DFT-PBEsol run on Al4CuAg3 in P4/mmm finished: density of states N(E) averaged over approximately EF ± 0.2 eV = 0.380 states/eV per atom
SevenNet-l3i5 (machine-learned potential) run on Sc2CS in R-3m finished: volume = 15 Å³ per atom
DFT-PBEsol run on VNi6Bi in P4/mmm finished: calculated electronic band gap = 0.0 eV
optPBE-vdW run on zinc-blende AlP, +3% biaxial strain in the (111) plane finished: volume = 22 Å³ per atom
DFT-HSE06 run on Al3CoRu2 in Cmmm finished: calculated electronic band gap = 0.0 eV
HISS run on Au2V in I4/mmm (remark: not the ground state) finished: density of states N(E) averaged over approximately EF ± 0.2 eV = 0.288 states/eV per atom, near-EF spin polarization = -20.40 %, largest atomic spin magnetic moment = 2.695 μ_B
MACE-MPA-0 (machine-learned potential) run on Pb3W4La2SiC2 in I4mm finished: formation energy = 0.0 eV/atom
r2SCAN+D3(BJ) run on Mg2SiSe4 in Fd-3m finished: electron effective mass = 0.13 m_0
DFT-PBEsol run on Nb2NaCsO6 in Pm (remark: doubtful: it relaxed to a cell whose proportions differ from the given one's by over 8%) finished: formation energy = -2.5 eV/atom
DFT-PBEsol run on Co3Ni in Pm-3m, on the lattice of MoCo3 finished: net magnetization = 1.4 μB/atom
rMGGAC run on Be2CdZnSe4 in Amm2 finished: harmonic mean of the directional hole effective masses = 0.457 m_0
DFT-PBEsol run on A-type Y2O3, +5.4% shear strain between [0001] and [11-20] finished: energy difference ΔE with respect to the unstrained lattice = 10.52 meV atom⁻¹, shear stress = 4.693 GPa
DFT-HSE06 run on Mn2NiCo in P4/mmm finished: calculated electronic band gap = 0.0 eV
PET-OMat-S (machine-learned potential) run on Sc3LuO6 in R-3 finished: modulus of rigidity (Hill average) = 73.37 GPa, Young's modulus (Voigt–Reuss–Hill average) = 186.4 GPa, C11 = 295.7 GPa, C12 = 112.4 GPa, C13 = 66.45 GPa, C33 = 183.0 GPa
r2SCAN-L run on Ti3ZrC2S2 in P3m1 finished: volume = 13 Å³ per atom
evGW@r2SCAN run on Al2In2P3Sb in R3m, +2% biaxial strain in the (11-20) plane, other dimensions held finished: calculated electronic band gap = 1.1 eV
PET-OMAD-S (machine-learned potential) run on Be4SeTe3 in P-4m2 finished: formation energy = -0.4 eV/atom
PBEsol+DMFT run on D019 Mn3Ge, +2.4% biaxial strain in the (0001) plane finished: maximum long-time d-shell magnetic moment in the paramagnetic phase = 3.299 μ_B, max. d-shell μ_inst = 3.517 μ_B
DFT-r2SCAN run on CuRhW2 in I4/mmm finished: volume = 14 Å³ per atom
DFT-PBEsol run on Au4Te2SeS in Cm finished: vL (polycrystal) = 2.505 km s⁻¹, speed of sound (shear waves, polycrystal) = 1.019 km s⁻¹, Debye temperature from elastic constants = 119.1 K
optB86b-vdW run on Cs2CdS2 in Ibam, -1.6% biaxial strain in the (010) plane finished: calculated direct band gap = 2.392 eV
PET-OMat-S+D3(BJ) (machine-learned potential) run on Fe3RuGa12 in Amm2 finished: speed of sound (shear waves, polycrystal) = 3.054 km s⁻¹, Debye temperature from elastic constants = 400.2 K
DFT (LDA) run on Rb2LiIrCl6 in I4/m finished: formation energy = -1.8 eV/atom
DFT-PBEsol run on ZnCdBe2S4 in P3m1 finished: B0 = 78 GPa
SevenNet-0 (machine-learned potential) run on TiMoZrTe6 in R3 (remark: doubtful: it includes the strain energy of another functional's geometry) finished: formation energy = -0.6 eV/atom
DFT-r2SCAN run on Ag2SiS3 in Cc, -1% uniaxial strain along [010] (remark: without LO-TO splitting) finished: ω_max(Γ) = 577 cm-1
DFT-r2SCAN run on Sr3BaH4As4 in Imm2 finished: min. optical phonon freq. at Γ (imag. as negative) = -364.5 cm-1, average ε∞ = 5.712, isotropically averaged refractive index n(λ → ∞) = 2.390
DFT-PBEsol run on Zn2CdBeTe4 in R3m (remark: without LO-TO splitting) finished: ω_max(Γ) = 467 cm-1
DFT-r2SCAN run on Th4SiGe3Se4 in C2/m (remark: doubtful: the cell and its end members may not have kept one structure) finished: mixing enthalpy with respect to I4/mmm ThSiSe and I4/mmm ThGeSe = 1.539 meV atom⁻¹
r2SCAN-L run on GaW2Ti in P4/mmm finished: formation energy = 0.0 eV/atom
DFT-HSE06 run on vacancy-ordered double perovskite SnRb2Cl6 finished: calculated electronic band gap = 3.9 eV; vs measured: optical gap = 4.42 eV (powder, diffuse reflectance)
DFT-PBEsol run on YNa3O3 in Pm-3m finished: calculated direct band gap = 1.724 eV